With TASK, we obtain for monoclinic ZnHgCd2Se4 (space group Cm) (+1.6% biaxial strain in the (001) plane) a calculated minimum direct band gap of 1.320 eV. Calculations on monoclinic Al2YScN4 (space group P2/m) with PET-OMAD-S (machine-learned potential) yield a V/N of 11 Å^3/atom. Calculations on hexagonal MgSnSe2 (space group P63mc) (+1.6% uniaxial strain along [1-100], other dimensions held) with rVV10 yield a calculated VBM–CBM gap of 1.0 eV. With PET-OMat-S (machine-learned potential), we obtain for Pb2CaSnTe4 (space group P2/m) a G_Hill of 20.19 GPa, a Hill-averaged Young's modulus of 51.87 GPa, a VRH Poisson's ratio of 0.284, a vL (polycrystal) of 3.196 km/s, an isotropic aggregate VS of 1.754 km/s and a Debye temperature ΘD from the average sound velocity of 179.2 K. Calculations on KF3 (space group R-3m) with PET-MAD-S 1.6 (machine-learned potential) yield a V/N of 15 Å^3/atom. With PET-OMat-S (machine-learned potential), we obtain for TiCu2Al (space group Fm-3m) (+1.6% biaxial strain in the (001) plane) a strain-induced change in total energy of 2.608 meV per atom and an average in-plane stress (σxx + σyy)/2 (tensile > 0) of 1.973 GPa. With r2SCAN meta-GGA, we obtain for monoclinic Zr3Cd2O8 (space group C2/m) (-2.4% uniaxial strain along [001], other dimensions held) a mean NN distance of 2.086 angstrom, a minimum first-shell distance around O of 2.044 angstrom and a largest O–ligand distance in the first coordination shell of 2.345 angstrom. With HSE06 hybrid DFT, we obtain for cubic PdPt4La (space group F-43m) a V/N of 18 Å^3/atom. With rMS-RPBEl, we obtain for orthorhombic Fr2SeS2 (space group Cmc21) a V/N of 43 Å^3/atom. In the lab, HfSe3 (P21/m) shows a band gap of 1.02 eV. With r²SCAN+rVV10, we obtain for monoclinic HfSe3 (space group P21/m) a calculated VBM–CBM gap of 0.5 eV. Calculations on cubic V4NbZr (space group F-43m) with r2SCAN meta-GGA yield a cell length a of 7.226 angstrom, a ρ_calc of 6.830 g/cm^3 and a mean NN distance of 2.698 angstrom. With HSE06+D3(BJ), we obtain for trigonal Zr2TaSe6 (space group P-3m1) a formation energy of -1.3 eV per atom. Calculations on tetragonal Mn2CaSi2N (space group I4/mmm) with HSE06 hybrid DFT (remark: not the ground state; doubtful) yield a V/N of 16 Å^3/atom. Calculations on PdNiGe2Si2 (space group R-3m) with OFR2 yield a DOS near EF (about ±0.2 eV) of 0.350 states/eV per atom. As measured, Fe2LaP2 (I4/mmm) at ambient pressure has a band gap of 0 eV (a metal, no gap). Calculations on tetragonal Fe2LaP2 (space group I4/mmm) (at 6 GPa) with WC yield a calculated VBM–CBM gap of 0.0 eV. With r2SCAN meta-GGA, we obtain for orthorhombic ZrSi2CGe2 (space group Imm2) (-3% biaxial strain in the (100) plane) a largest Ge–ligand distance in the first coordination shell of 2.401 angstrom and an εzz (z normal to the (100) plane) of 4.106 %.